First-principles data

PET-OMAD-S (machine-learned potential) run on Pt [Fm3̄m, No. 225] finished: Hill shear modulus = 39.67 GPa, polycrystalline Young's modulus (Hill) = 113.3 GPa, elastic stiffness c11 = 296.9 GPa, elastic stiffness c12 = 246.9 GPa, elastic stiffness c44 = 54.09 GPa, Γ-point frequency of the computational cell's topmost phonon branch = 195.6 1/cm; vs lab value: shear modulus 64 GPa (approximate, sample dependent), Young's modulus 170 GPa (fcc, 293 K), C11 347 GPa (cubic, single crystal, 298 K), C12 250.7 GPa (single crystal, 300 K), C44 76.5 GPa (single crystal, 300 K)
PBEsol run on wurtzite ZnS, ε_[0001] = +2.4%, uniaxial finished: Hill shear modulus = 34.26 GPa, polycrystalline Young's modulus (Hill) = 89.13 GPa, elastic stiffness c11 = 124.2 GPa, elastic stiffness c12 = 56.73 GPa, elastic stiffness c13 = 40.60 GPa; vs lab value: unstrained ZnS (P63mc): shear modulus 33.3 GPa (single crystal), Young's modulus 87.3 GPa (single crystal), C11 131.2 GPa, C13 46 GPa (single crystal, ultrasonic); unstrained ZnS (wurtzite (2H), P63mc): C12 60 GPa (single crystal, 298 K)
PBEsol run on GaAlBAs3 [P3m1] finished: Hill shear modulus = 50.15 GPa, polycrystalline Young's modulus (Hill) = 125.1 GPa, elastic stiffness c11 = 146.5 GPa, elastic stiffness c12 = 44.45 GPa, elastic stiffness c13 = 42.17 GPa
PET-OMAD-S (machine-learned potential) run on AlB2-type TaB₂ finished: Hill shear modulus = 182.0 GPa, polycrystalline Young's modulus (Hill) = 445.2 GPa, elastic stiffness c11 = 521.3 GPa, elastic stiffness c12 = 123.1 GPa, elastic stiffness c13 = 190.2 GPa, elastic stiffness c33 = 373.2 GPa; vs lab value: shear modulus 228 GPa (powder), Young's modulus 550 GPa
PBEsol run on NaAgCl₂ [P4/mmm, No. 123] finished: Hill shear modulus = 13.20 GPa, polycrystalline Young's modulus (Hill) = 35.80 GPa, Γ-point frequency of the computational cell's topmost phonon branch = 216.8 1/cm, alloy formation enthalpy from the Fm3̄m parent compounds AgCl and NaCl = -2.108 meV/atom, Poisson's ratio (Voigt–Reuss–Hill average) = 0.356, longitudinal sound speed in the polycrystalline material = 3.826 km/s
PBEsol run on AlBP₂ [P4̄m2, No. 115], ε_[100] = +2%, uniaxial finished: Hill shear modulus = 74.08 GPa, polycrystalline Young's modulus (Hill) = 181.5 GPa, strain energy per atom = 3.605 meV/atom, uniaxial tensile stress (negative in compression) = 3.772 GPa, Poisson's ratio (Voigt–Reuss–Hill average) = 0.225
PET-OMat-S (machine-learned potential) run on TiWC [P3m1, No. 156] finished: Hill shear modulus = 108.8 GPa, polycrystalline Young's modulus (Hill) = 280.8 GPa, elastic stiffness c11 = 424.6 GPa, elastic stiffness c12 = 116.0 GPa, elastic stiffness c13 = 134.9 GPa, elastic stiffness c33 = 389.4 GPa
SevenNet-0 (machine-learned potential) run on ScInYN₃ [P3m1, No. 156] finished: Hill shear modulus = 69.63 GPa, polycrystalline Young's modulus (Hill) = 181.1 GPa, elastic stiffness c11 = 262.1 GPa, elastic stiffness c12 = 111.8 GPa, elastic stiffness c13 = 89.58 GPa, elastic stiffness c33 = 256.6 GPa
MACE-MPA-0 (machine-learned potential) run on NbCo₂Cu [P4/mmm, No. 123] finished: Hill shear modulus = 60.50 GPa, polycrystalline Young's modulus (Hill) = 166.5 GPa, elastic stiffness c11 = 264.5 GPa, elastic stiffness c12 = 243.2 GPa, elastic stiffness c13 = 168.5 GPa, elastic stiffness c33 = 322.4 GPa
PBE+D3(BJ) run on brucite MgH2O2 [P-3m1], +0.5% uniaxial strain along [11-20] finished: Hill shear modulus = 43.17 GPa, polycrystalline Young's modulus (Hill) = 103.2 GPa, strain energy per atom = 0.058 meV/atom, uniaxial tensile stress (negative in compression) = 0.746 GPa, Poisson's ratio (Voigt–Reuss–Hill average) = 0.196; vs lab value: unstrained MgH2O2 (P-3m1): shear modulus 33.4 GPa (Brillouin elastic constants)
PET-OMAD-S (machine-learned potential) run on In2BP3 [I-4m2] finished: Hill shear modulus = 37.27 GPa, polycrystalline Young's modulus (Hill) = 97.58 GPa, elastic stiffness c11 = 138.8 GPa, elastic stiffness c12 = 43.14 GPa, elastic stiffness c13 = 64.11 GPa, elastic stiffness c33 = 151.4 GPa
rigid-ion Morse (force field) run on ZnAl₂O₄ spinel finished: Hill shear modulus = 87.28 GPa, polycrystalline Young's modulus (Hill) = 232.2 GPa, elastic stiffness c11 = 293.0 GPa, elastic stiffness c12 = 194.7 GPa, elastic stiffness c44 = 128.2 GPa, Poisson's ratio (Voigt–Reuss–Hill average) = 0.330; vs lab value: shear modulus 95.1 GPa (gahnite, Voigt-Reuss-Hill average, Brillouin scattering), Young's modulus 230 GPa (ceramic), C11 295 GPa (spinel, single crystal, 298 K, Brillouin scattering), C12 163 GPa (spinel, single crystal, 298 K, Brillouin scattering), C44 139 GPa (spinel, single crystal, 298 K, Brillouin scattering)